Formula, Symmetry, Case, lab value, Theory, Cell volume per atom [Å^3/atom]
Ge2SnS2Te, P3m1, -, -, PBEsol, 22.8
GaAl6NAs6, Cm, -, -, MACE-MPA-0 (machine-learned potential), 21.2
barium manganese oxide Ba2MnO3, P-3m1, at a pressure of 4 GPa, Ba2MnO3 (Cc) at ambient pressure: volume 17.88 Å³/atom (diffraction), rigid-ion Morse (force field), 16.2
copper zinc tin sulfide Cu2ZnSnS4, Fmm2, -, "Cu2ZnSnS4 (I-4): volume 20.02 Å³/atom (293 K, diffraction)", PBEsol, 19.4
ordered Mg0.25Cd0.75S, R3m, -, -, vdW-DF-C09, 24.6
intermetallic SrLa3Mg4, P4/mmm, -, -, r²SCAN, 32.7
Pb2As2S3Po2, P-3m1, -, -, r²SCAN+rVV10, 26.6
thallium copper oxide TlCuO2, P63/mmc, -, -, PBEsol, 15.2
niobium boride NbB2, R-3m, -, -, r²SCAN, 9.9
C26H17F2NO4, P-1, -, "volume 10.11 Å³/atom (173 K, diffraction)", SevenNet-l3i5+D3(BJ) (machine-learned potential), 9.6
Cd3Zn2SSe4, R3m, -, -, r²SCAN, 25.7
Sn4S3Te, Amm2, -, -, mBEEF, 27.4
nickel vanadium oxide NiVO4, P2/c, at a pressure of 1.5 GPa, -, PBEsol, 9.0
PdCu, R-3m, -, PdCu (Pm-3m): volume 13.34 Å³/atom (diffraction), r²SCAN, 13.4
LiTiIrSn, F-43m, -, -, HSE06, 15.2
ordered Ge0.5Si0.5O2, C2221, -, -, PBEsol, 14.6